Simulation summary

With PBE, we obtain for PtFe<sub>2</sub> (P-3m1) an average DOS within approximately ±0.2 eV of the Fermi level of 1.067 states/eV per atom, a mean magnitude of the group velocity on the Fermi surface of 2.895 10⁵ m/s, a near-E<sub>F</sub> spin polarization of -67.73 % and a maximum local spin moment of 2.797 μ_B.
Calculations on WSSe (R3m) with PBE+D3(BJ) yield a density ρ of 8.839 g/cc, a nearest-neighbor distance averaged over all atoms of 2.451 angstrom, a unit-cell parameter a of 3.218 angstrom, a unit-cell edge length c of 18.53 angstrom and a mean distance d<sub>avg</sub> of the 6 nearest atoms from the W site of 2.471 angstrom.
With PET-OMat-S+D3(BJ) (machine-learned potential), we obtain for MoSeTe (P63mc) (+1% biaxial strain in the (0001) plane) a total energy per atom referenced to zero strain of 2.575 meV per atom and an avg. in-plane stress (+ = tension) of 1.832 GPa.
With HSE06@PBE, we obtain for Ga<sub>3</sub>P<sub>2</sub>As (Imm2) a calculated E<sub>g</sub>^dir of 1.851 eV.
With MEAM (force field), we obtain for MnFe (P4/mmm) an atomic volume of 12.1 Å³/atom.
With SevenNet-l3i5 (machine-learned potential), we obtain for Ba<sub>3</sub>ZnP<sub>2</sub>O (P4/mmm) a lowest zone-center optical phonon frequency (negative if imaginary) of -117.9 cm^-1.
Calculations on W2Se3S (Pm) with r2SCAN+D3(BJ) yield a density ρ of 8.829 g/cc and a nearest-neighbor distance averaged over all atoms of 2.468 angstrom.
Calculations on Al<sub>4</sub>AsSb<sub>3</sub> (Cm) (at 0.5 GPa) with PBEsol yield a calculated energy band gap of 0.78 eV.
Calculations on Au<sub>2</sub>PdNiSi<sub>4</sub> (Pm) with PBEsol yield a mean distance d<sub>avg</sub> of the 10 nearest atoms from the Au site of 2.731 angstrom.
With PBE, we obtain for Ni<sub>15</sub>Al<sub>4</sub>Sb (P4/mmm) a maximum local spin moment of 0.000 μ_B.
With Tersoff (force field), we obtain for SiGe (Pmma) a Debye characteristic temperature from elastic data of 448.7 K.
Calculations on Pb<sub>6</sub>S<sub>5</sub>Se (P-3m1) with PBEsol yield a calculated energy band gap of 0.19 eV.
Calculations on ScB<sub>3</sub>N<sub>4</sub> (Imm2) (at 3 GPa) with GFN1-xTB (tight binding) (remark: doubtful: it relaxed to a cell whose proportions differ from the given one's by over 8%) yield a hole effective mass (harmonic mean over directions) of 4.490 m₀.
With HSE06@PBE, we obtain for Cs2FBr (P4/mbm) a calculated E<sub>g</sub>^dir of 5.257 eV.
With mBJ, we obtain for rutile CoF<sub>2</sub> (same cell size and shape as MnF<sub>2</sub>) a magnetic moment of 0.00 Bohr magnetons per atom.
Calculations on a 2D form of Ga<sub>2</sub>SeS (biaxial strain ε<sub>∥</sub> = +4.5%) with PBE+D3(BJ) (remark: doubtful) yield an E<sub>vac</sub> − E<sub>VBM</sub> of 5.69 eV.
With vdW-DF-C09, we obtain for Ba<sub>2</sub>AlTaO<sub>6</sub> (Fm-3m) a calculated E<sub>g</sub>^dir of 3.574 eV.
Calculations on CaBaZr<sub>2</sub>O<sub>6</sub> (P4/mmm) with PBE yield an electron effective mass of 0.51 m₀.
With HSE06, we obtain for AgCuO (Cmme) (+3.6% [001] uniaxial strain) a calculated E<sub>g</sub>^dir of 1.514 eV.
With r2SCAN, we obtain for Sr<sub>2</sub>ZrSnO<sub>6</sub> (I4/m) a heat of formation of -3.09 eV per atom.
With MACE-MPA-0 (machine-learned potential), we obtain for Mn<sub>5</sub>CdS (P4/mmm) a heat of formation of 0.13 eV per atom.
Calculations on Cs<sub>2</sub>FI (R-3m) (at 3 GPa) with PBE yield a unit-cell parameter a of 4.504 angstrom, a unit-cell edge length c of 24.28 angstrom, a density ρ of 4.807 g/cc, a nearest-neighbor distance averaged over all atoms of 3.164 angstrom, a shortest Cs–X distance (X in the first shell) of 3.008 angstrom and a d<sub>max</sub> from Cs to its first coordination shell of 3.008 angstrom.
Calculations on Ba<sub>2</sub>CuCrF<sub>8</sub> (Fmmm) ((100)-plane biaxial strain: -1.5%) with PBE yield a magnetic moment of 0.38 Bohr magnetons per atom.
With rigid-ion Morse (force field), we obtain for GeO<sub>2</sub> (I4<sub>1</sub>/amd) an atomic volume of 10.2 Å³/atom. Experiment gives GeO2 (P42/mnm) a volume of 9.23 Å³/atom (diffraction).